Crystal; Symmetry; System; Functional; Remark; Average volume per atom [Å³ per atom]; experiment
WGe2; I4/mmm; -; PBEsol; -; 14.9; -
ordered AlP0.25As0.5Sb0.25; R3m; external pressure of 3 GPa; LDA; -; 22.6; -
ordered Hf0.5Zr0.5SSe; Cm; uniaxial strain ∥ [010]: +2%; r²SCAN+D3(BJ); -; 24.2; -
NbVMo4; Cmmm; -; BEEF-vdW; -; 15.8; -
VCrB2; Amm2; at 10 GPa; AM05; -; 8.2; -
SrS2; I4/mcm; external pressure of 3 GPa; PBEsol; -; 22.0; -
hexagonal TaB2; -; uniaxial strain ∥ [11-20]: -3%; PBEsol; -; 8.9; unstrained TaB2 (P6/mmm): volume = 8.93 Å³/atom (diffraction)
Mg2LaAs2; P-3m1; -; BLYP; -; 25.6; -
WMo2S5Te; P3m1; -0.5% (0001) biaxial strain; LDA; -; 17.8; -
InGa2BP4; Pm; -; HSE06; -; 19.2; -
SrAg2GaIn; Imm2; -; rev-vdW-DF2; -; 23.6; -
SnCSi6; P-42m; -; PET-OMAD-S (machine-learned potential); -; 18.5; -
Si3GeC6; Cm; -0.75% biaxial strain in the (100) plane; OFR2; -; 10.1; -
MoP4; C2/m; -; vdW-DF3-opt1; -; 16.3; -
BaAg2SiS2Te2; C2; +0.8% biaxial strain in the (001) plane; PBEsol; -; 26.3; -
VW2S4; C2/m; -; HSE06; -; 16.6; -
CaHg2; C2/m; -; PET-OMAD-S (machine-learned potential); -; 24.2; -
Ti2PdAl8; P4/mmm; -; EAM (force field); doubtful: it relaxed to a cell whose proportions differ from the given one's by over 8%; 17.6; -
Na3LuBr6; R3; -; r2SCAN; -; 30.3; -
RbSnAlF6; P1; -; AM05; -; 16.2; -
RbBa2O6At; R-3; -; r2SCAN; -; 18.5; -
SnPtS2Se2; P-3m1; +1% (0001) biaxial strain; r²SCAN+D3(BJ); -; 22.6; -
BaErB2O6; R-3; -; r2SCAN; -; 13.7; -
Mo2CrS2Se4; P3m1; -1% biaxial strain in the (0001) plane; r²SCAN+rVV10; "not the ground state; doubtful"; 19.4; -
ordered CaS0.75Se0.25; P4/mmm; -; PET-OMat-S (machine-learned potential); -; 24.2; -
ordered Sr0.25Ca0.75S; P4/mmm; uniaxial strain ∥ [110]: -1.5%; BEEF-vdW; -; 24.7; -
CaVSb2; R3m; -; r2SCAN; -; 26.2; -
Ta2GaC MAX phase; -; -; WC; -; 14.1; -
Ti3Al; Pmmn; -; r²SCAN+D3(BJ)+SOC; -; 16.3; Ti3Al (P63/mmc): volume = 16.72 Å³/atom (300 K, diffraction)
GaAlP2; P2/m; -; GFN1-xTB (tight binding); -; 23.0; -
YIn2GaN4; P3m1; -; LAK; -; 15.7; -
ordered Mg0.125Cd0.25Zn0.625Te; P3m1; -; PET-OMat-S+D3(BJ) (machine-learned potential); -; 30.4; -